Computed values

Formula	Space group	System	Functional	Calculated electronic band gap [eV]	experiment
ZrTa3SiGe3Te4	Cm	-	HSE06+D3(BJ)	0.00	-
PNO	Cc	+2% biaxial strain in the (001) plane	DSH	8.55	-
bcc SF₆	Im-3m	at p = 4 GPa	rSCAN	7.50	-
HfGe₂TiO₈	Cmm2	-	PBE0	4.30	-
CdSnSe2	P4/mmm	on the lattice of CdPbSe2	HSE06	0.00	-
MgAl2S4	R-3m	-	DD-RSH-CAM	3.78	MgAl2S4 (Pnma): band gap 4.14 eV (single crystal, 300 K, optical energy gap)
LuZrCu2Ga2	P-6m2	-	HSE06	0.00	-
BaClBr	P4/nmm	-	HSE06	5.81	-
Sr₃InO	Pm-3m	in the unit cell of Ba₃InO	BEEF-vdW	0.00	-
TiPd₅P	P4/mmm	-	HISS	0.00	-
BaRuAs	P4/nmm	-1% (001) biaxial strain	r2SCAN	0.00	-
ZnNi	R-3m	-	PBEsol	0.00	-